Calculated properties

With r2SCANh, we obtain for the neutral V_Ca defect in calcium carbodiimide (space group R-3m, No. 166) (32 atoms/cell) a calculated widest band gap in the vicinity of the Fermi level of 4.308 eV and a calculated occupied-unoccupied gap of 0.000 eV. With HSE06@PBE, we obtain for inverse spinel magnesium gallium oxide (space group Imma, No. 74) a calculated widest band gap in the vicinity of the Fermi level of 4.473 eV and a calculated occupied-unoccupied gap of 4.473 eV. With DFT-LDA, we obtain for caesium silver antimony bromide double perovskite a calculated widest band gap in the vicinity of the Fermi level of 0.489 eV and a calculated occupied-unoccupied gap of 0.489 eV. Measurements on Cs2AgSbBr6 (Fm-3m) find a band gap of 1.64 eV (double perovskite, indirect). With HSE, we obtain for Sn3S4Se2 (space group P-3m1, No. 164) a calculated widest band gap in the vicinity of the Fermi level of 1.493 eV and a calculated occupied-unoccupied gap of 1.493 eV. Calculations on a neutral Lu-on-La antisite (site 2 of 2) in La2Y2Lu2O9 (space group P3m1) (45-atom cell) with r²SCAN yield a calculated widest band gap in the vicinity of the Fermi level of 4.222 eV and a calculated occupied-unoccupied gap of 4.222 eV. With HSE, we obtain for the neutral Lu_i defect in LuSc2F9 (space group Cmmm, No. 65) (24 atoms/cell) a calculated widest band gap in the vicinity of the Fermi level of 6.064 eV, a calculated occupied-unoccupied gap of 1.514 eV, a total magnetic moment per cell of 1 μB and a highest spin magnetic moment among all atomic sites of 0.266 μB. With DFT-LDA, we obtain for K2SeS2 (space group Cc, No. 9) a calculated widest band gap in the vicinity of the Fermi level of 0.876 eV and a calculated occupied-unoccupied gap of 0.876 eV. Calculations on the neutral F_i defect in ZrVF6 (space group I4/mmm, No. 139) (32 atoms/cell) with HSE (remark: doubtful: the moment doesn't fit the electron count, so bands are partly filled on this k-mesh) yield a calculated widest band gap in the vicinity of the Fermi level of 2.915 eV, a calculated occupied-unoccupied gap of 0.000 eV, a total magnetic moment per cell of 0.805 μB and a highest spin magnetic moment among all atomic sites of 2.220 μB. With GGA-PBE, we obtain for the La_Ca defect in calcium indium oxide (space group I4_1/amd, No. 141) (substitution level 1/4) a calculated widest band gap in the vicinity of the Fermi level of 1.976 eV and a calculated occupied-unoccupied gap of 0.000 eV. Experiment gives undoped CaIn2O4 (Pnma) a band gap of 3.2 eV (powder, approximate, RuO2-loaded photocatalyst). Calculations on the neutral V_Ge defect (site 2 of 2) in SiGe2N4 (space group P2_1/m, No. 11) (28 atoms/cell) with HSE yield a calculated widest band gap in the vicinity of the Fermi level of 1.661 eV, a calculated occupied-unoccupied gap of 0.957 eV, a total magnetic moment per cell of 4 μB and a highest spin magnetic moment among all atomic sites of 0.615 μB. Calculations on Al7Te10 (space group R32, No. 155) with SCAN yield a calculated widest band gap in the vicinity of the Fermi level of 1.777 eV and a calculated occupied-unoccupied gap of 1.777 eV. Calculations on the Ga_Si defect in 3C-carborundum (substitution level 1/16) with GGA-PBEsol yield a calculated widest band gap in the vicinity of the Fermi level of 1.265 eV and a calculated occupied-unoccupied gap of 0.000 eV. Experiment gives undoped SiC (3C, zincblende, F-43m) a band gap of 2.4 eV (298 K). Calculations on ordered Ge1.5Si1.5N4 (space group Pm, No. 6) with GGA-PBE yield a calculated widest band gap in the vicinity of the Fermi level of 3.079 eV and a calculated occupied-unoccupied gap of 3.079 eV. Calculations on the Al_Si defect (site 4 of 5) in ordered Ge0.5Si2.5N4 (space group Pm, No. 6) (doped with 20% aluminum) with HSEsol yield a calculated widest band gap in the vicinity of the Fermi level of 4.476 eV, a calculated occupied-unoccupied gap of 0.000 eV and a highest spin magnetic moment among all atomic sites of 0.333 μB. Calculations on the Cr_Ge defect in ordered Ge0.5Si0.5O2 (space group P2_1/c, No. 14) (substitution level 1/8) with HSE (remark: doubtful) yield a calculated widest band gap in the vicinity of the Fermi level of 1.898 eV. Calculations on the neutral V_S defect (site 3 of 6) in ordered W0.25Mo0.75S1.5Se0.5 (space group Cm, No. 8) (24 atoms/cell) with PBE0 yield a calculated widest band gap in the vicinity of the Fermi level of 1.265 eV and a calculated occupied-unoccupied gap of 1.265 eV. With HSE, we obtain for Ge6Si6SeN15 (space group R3, No. 146) a calculated widest band gap in the vicinity of the Fermi level of 2.590 eV and a calculated occupied-unoccupied gap of 0.000 eV. With r2SCAN+rVV10, we obtain for the N_C defect in rhombohedral graphite (carbon) (space group R-3m, No. 166) (doped with 3.12% nitrogen) a calculated widest band gap in the vicinity of the Fermi level of 0.220 eV and a calculated occupied-unoccupied gap of 0.000 eV. In experiments on undoped C (diamond, Fd-3m), the band gap is 5.47 eV. With HSE, we obtain for Te substituting for S (site 2 of 6) in Mg2Pb3SnS6 (space group P3m1) (1 in 18) a calculated widest band gap in the vicinity of the Fermi level of 0.494 eV and a calculated occupied-unoccupied gap of 0.494 eV. Calculations on the neutral Li_i defect in GeSSe (space group C2, No. 5) (36 atoms/cell) with GGA-PBEsol yield a calculated widest band gap in the vicinity of the Fermi level of 1.324 eV and a calculated occupied-unoccupied gap of 0.000 eV. With B3LYP, we obtain for the neutral V_In defect in ordered In0.5Al0.5P (space group P3m1, No. 156) (36 atoms/cell) a calculated widest band gap in the vicinity of the Fermi level of 1.329 eV, a calculated occupied-unoccupied gap of 0.522 eV and a highest spin magnetic moment among all atomic sites of 0.118 μB. Measurements on In0.5Al0.5P (alloy, F-43m) find a smallest direct gap of 2.69 eV (film, 5 K). With HSE06+D3(BJ), we obtain for the neutral As_i defect in CuPt-ordered Ga0.5Al0.5As (28 atoms/cell) (remark: doubtful) a calculated widest band gap in the vicinity of the Fermi level of 0.655 eV. With HSE06@PBE, we obtain for a neutral S vacancy in W2SSe3 (space group P3m1) (24-atom cell) a calculated widest band gap in the vicinity of the Fermi level of 0.922 eV and a calculated occupied-unoccupied gap of 0.922 eV. Calculations on the neutral V_O defect (next to 1 Al) in ordered InGa0.5Al0.5O3 (space group P-6m2, No. 187) (30 atoms/cell) with GGA-PBEsol yield a calculated widest band gap in the vicinity of the Fermi level of 0.889 eV and a calculated occupied-unoccupied gap of 0.512 eV. With GGA-PBE, we obtain for ordered Hf0.5Ti0.5O2 (space group Cm, No. 8) a calculated widest band gap in the vicinity of the Fermi level of 3.067 eV and a calculated occupied-unoccupied gap of 3.067 eV. As measured, Hf0.5Ti0.5O2 (orthorhombic, Pbcn) has an optical gap of 3.42 eV (film, annealed, indirect allowed transition, XPS Hf:Ti 0.38:0.62, optical absorption). Calculations on the Mg_Na defect in O3-NaRhO2 (doped with 25% magnesium and biaxially strained by -3% in the (0001) plane) with vdW-DF-cx yield a calculated widest band gap in the vicinity of the Fermi level of 0.237 eV and a calculated occupied-unoccupied gap of 0.237 eV. When undoped NaRhO2 (R-3m) is measured, the band gap is 1.8 eV (298 K, UV-vis diffuse reflectance). Calculations on the P_O defect (next to 3 Mg and 3 Zn) in ordered Mg0.5Zn0.5O (space group C2/m, No. 12) (substitution level 1/16) with DFT-LDA yield a calculated widest band gap in the vicinity of the Fermi level of 1.411 eV and a calculated occupied-unoccupied gap of 0.000 eV. Experiment gives Mg0.5Zn0.5O (alloy, P63mc) a band gap of 4.5 eV (film). Calculations on the Hf_Sc defect in BaSrScTaO6 (space group F-43m, No. 216) (substitution level 1/4) with PW91 yield a calculated widest band gap in the vicinity of the Fermi level of 3.093 eV and a calculated occupied-unoccupied gap of 0.000 eV. Calculations on the neutral O_i defect in aluminum(III) oxide (space group R-3, No. 148) (40 atoms/cell) with HSE yield a calculated widest band gap in the vicinity of the Fermi level of 7.222 eV and a calculated occupied-unoccupied gap of 7.222 eV. In experiments on undoped Al2O3 (phase not stated), the band gap is 8.7 eV (approximate value). Calculations on magnesium chromite (space group I4_1/amd, No. 141) with GGA-PBE yield a calculated widest band gap in the vicinity of the Fermi level of 1.664 eV and a calculated occupied-unoccupied gap of 1.664 eV. Experiment gives MgCr2O4 (Fd-3m) a band gap of 3.47 eV (nanostructure, UV-vis absorbance). With revPBE+D3(BJ), we obtain for the Se_N defect (next to 1 Ge and 3 Si) in GeSi2N4 (space group Imma, No. 74) (substitution level 1/16) a calculated widest band gap in the vicinity of the Fermi level of 0.532 eV and a calculated occupied-unoccupied gap of 0.000 eV. Calculations on Ge4CoSi11 (space group Cm, No. 8) (far configuration) with HSE03 yield a calculated widest band gap in the vicinity of the Fermi level of 0.240 eV and a calculated occupied-unoccupied gap of 0.240 eV.